C6H6CuIN2O (P21/c): calculated and measured properties

### Volume
| source | value | notes |
|---|---|---|
| r2SCAN+rVV10 | 11.31 Å³/atom | calculated |
| lab | 12.84 Å³/atom | 173 K, diffraction |